{"compound": "perovskite RbMnF3", "space_group": "Pm-3m", "experiment": "refractive index 1.478 (at 589 nm)", "method": "PBE+U", "remark": "of the electrons alone, at long wavelengths", "refraction index": 1.54, "birefringence": 0.000}
{"compound": "tetragonal KN3", "space_group": "I4/mcm", "system": "on the r2SCAN structure", "experiment": "size of the birefringence 0.14 (at 589 nm, approximate value)", "method": "r2SCAN with independent particles and HSE06's gap, at 589 nm", "refraction index": 1.77, "birefringence": 0.457}
{"compound": "zinc-blende ZnSe", "space_group": "F-43m", "system": "on the r2SCAN structure", "experiment": "refractive index 2.4 (at 2500 nm)", "method": "r2SCAN with independent particles and G0W0's gap, at long wavelengths", "refraction index": 2.41, "birefringence": 0.000}
{"compound": "KClO4", "space_group": "Pnma", "experiment": "refractive index 1.4737 (orthorhombic, at 589 nm, single value)", "method": "PBE+D3", "remark": "of the electrons alone, at long wavelengths", "refraction index": 1.50, "birefringence": 0.00431}
{"compound": "zinc-blende GaP", "space_group": "F-43m", "system": "on the r2SCAN structure", "experiment": "refractive index 3.31", "method": "r2SCAN with independent particles and r2SCAN's gap, at long wavelengths", "refraction index": 3.09, "birefringence": 0.000}
{"compound": "beryllonite (NaBePO4)", "experiment": "refractive index 1.558 (beryllonite, at 589 nm, single listed index), size of the birefringence 0.009 (beryllonite, single crystal, at 589 nm)", "method": "r2SCAN", "remark": "of the electrons alone, at long wavelengths", "refraction index": 1.56, "birefringence": 0.0100}
{"compound": "BaGd2CuO5", "space_group": "Pnma", "method": "RPBE", "remark": "of the electrons alone, at long wavelengths", "refraction index": 2.52, "birefringence": 0.409}
{"compound": "dysprosium gallium oxide Dy3Ga5O12", "space_group": "Ia-3d", "method": "r2SCANh", "remark": "of the electrons alone, at long wavelengths", "refraction index": 1.92, "birefringence": 0.000}
{"compound": "alpha-CuN3", "method": "HSE06", "remark": "of the electrons alone, at long wavelengths", "refraction index": 1.74, "birefringence": 0.756}
{"compound": "Ca4PrO(BO3)3", "space_group": "Cm", "method": "r2SCAN0", "remark": "of the electrons alone, at long wavelengths", "refraction index": 1.68, "birefringence": 0.0284}
{"compound": "Na2SO4-V", "experiment": "refractive index 1.485 (at 589 nm), size of the birefringence 0.013 (thenardite)", "method": "PBE+D3", "remark": "of the electrons alone, at long wavelengths", "refraction index": 1.51, "birefringence": 0.0153}
{"compound": "rock-salt CaO", "space_group": "Fm-3m", "experiment": "refractive index 1.837 (single crystal, at 589 nm, 298 K)", "method": "RPBE", "remark": "of the electrons alone, at long wavelengths", "refraction index": 1.93, "birefringence": 0.000}
{"compound": "β-CdP2", "experiment": "refractive index 3.281 (single crystal, at 632.8 nm, along c, 293 K)", "method": "revPBE+D3", "remark": "of the electrons alone, at long wavelengths", "refraction index": 3.11, "birefringence": 0.0802}
{"compound": "TbPO4", "space_group": "I41/amd", "experiment": "refractive index 1.677 (at 589 nm, in the basal plane)", "method": "revPBE", "remark": "of the electrons alone, at long wavelengths", "refraction index": 1.81, "birefringence": 0.125}
{"compound": "barium zinc fluoride BaZnF4", "space_group": "Cmc2_1", "experiment": "refractive index 1.499 (at 1060 nm, least principal value)", "method": "B3LYP", "remark": "of the electrons alone, at long wavelengths", "refraction index": 1.51, "birefringence": 0.0317}
{"compound": "kyawthuite (BiSbO4)", "system": "on the r2SCAN+D4 structure", "method": "r2SCAN", "remark": "of the electrons alone, at long wavelengths", "refraction index": 2.23, "birefringence": 0.106}
{"compound": "rock-salt BaS", "space_group": "Fm-3m", "experiment": "refractive index 2.155 (at 589 nm)", "method": "PBE", "remark": "of the electrons alone, at long wavelengths", "refraction index": 2.18, "birefringence": 0.000}
{"compound": "aragonite CaCO3", "system": "on the r2SCAN structure", "experiment": "refractive index 1.632 (aragonite, at 589 nm, mean over directions), size of the birefringence 0.155 (aragonite, at 589 nm)", "method": "r2SCAN with independent particles and HSE06's gap, at long wavelengths", "refraction index": 1.67, "birefringence": 0.175}
{"compound": "rock-salt AgCl", "experiment": "refractive index 2.071 (chlorargyrite, at 589 nm)", "method": "HSE06", "remark": "of the electrons alone, at long wavelengths", "refraction index": 2.02, "birefringence": 0.000}
{"compound": "cristobalite-like BPO4", "experiment": "refractive index 1.597 (high-cristobalite type, at 589 nm, mean index), size of the birefringence 0.0052 (at 1014 nm)", "method": "PBE+D3", "remark": "of the electrons alone, at long wavelengths", "refraction index": 1.63, "birefringence": 0.00911}
{"compound": "bismuthinite (Bi2S3)", "space_group": "Pnma", "method": "PBEsol", "remark": "of the electrons alone, at long wavelengths", "refraction index": 3.91, "birefringence": 0.457}
{"compound": "green phase BaTm2CuO5", "method": "LDA", "remark": "of the electrons alone, at long wavelengths", "refraction index": 2.95, "birefringence": 1.05}
{"compound": "cubic NiO", "experiment": "refractive index 2.37 (at 670.8 nm), size of the birefringence 0.003 (at 590 nm, thin layer, single antiferromagnetic domain below Néel temperature, optic axis [111], approximate)", "method": "HSEsol", "remark": "of the electrons alone, at long wavelengths", "refraction index": 2.30, "birefringence": 0.000}
{"compound": "hedenbergite (CaFeSi2O6)", "experiment": "refractive index 1.73 (hedenbergite (clinopyroxene), at 589 nm, anisotropic crystal), size of the birefringence 0.025 (hedenbergite, single crystal, at 589 nm, natural mineral, gamma minus alpha)", "method": "HSEsol", "remark": "of the electrons alone, at long wavelengths", "refraction index": 1.75, "birefringence": 0.0289}
{"compound": "perovskite NdScO3", "experiment": "NdScO3 (Pnma): refractive index 2.15 (film, ellipsometry at 400 nm)", "method": "B3LYP", "remark": "of the electrons alone, at long wavelengths", "refraction index": 2.06, "birefringence": 0.0495}
{"compound": "monoclinic Al2Mo3O12", "method": "PBEsol", "remark": "of the electrons alone, at long wavelengths", "refraction index": 1.78, "birefringence": 0.0235}
{"compound": "monoclinic double perovskite Sr2YNbO6", "method": "LDA", "remark": "of the electrons alone, at long wavelengths", "refraction index": 2.16, "birefringence": 0.0136}
{"compound": "perovskite BaZrS3", "space_group": "Pnma", "method": "LDA", "remark": "of the electrons alone, at long wavelengths", "refraction index": 3.25, "birefringence": 0.0509}
{"compound": "Be2SiO4", "space_group": "R-3", "system": "on the r2SCAN+D4 structure", "experiment": "refractive index 1.654 (phenacite, at 589 nm, single listed index), size of the birefringence 0.016 (phenakite, single crystal, at 589 nm)", "method": "r2SCAN", "remark": "of the electrons alone, at long wavelengths", "refraction index": 1.66, "birefringence": 0.0144}
{"compound": "KTA (KTiO(AsO4))", "experiment": "size of the birefringence 0.0863 (at 1064 nm)", "method": "BLYP", "remark": "of the electrons alone, at long wavelengths", "refraction index": 1.92, "birefringence": 0.0966}
{"compound": "alpha-TeO2", "space_group": "P41212", "system": "on the r2SCAN+rVV10 structure", "experiment": "refractive index 2.35, size of the birefringence 0.16 (paratellurite, single crystal, at 589 nm)", "method": "r2SCAN", "remark": "of the electrons alone, at long wavelengths", "refraction index": 2.28, "birefringence": 0.149}
{"compound": "Bi4Si3O12", "space_group": "I-43d", "system": "on the r2SCAN+rVV10 structure", "experiment": "refractive index 2.06 (quoted scintillator value)", "method": "r2SCAN", "remark": "of the electrons alone, at long wavelengths", "refraction index": 2.00, "birefringence": 0.000}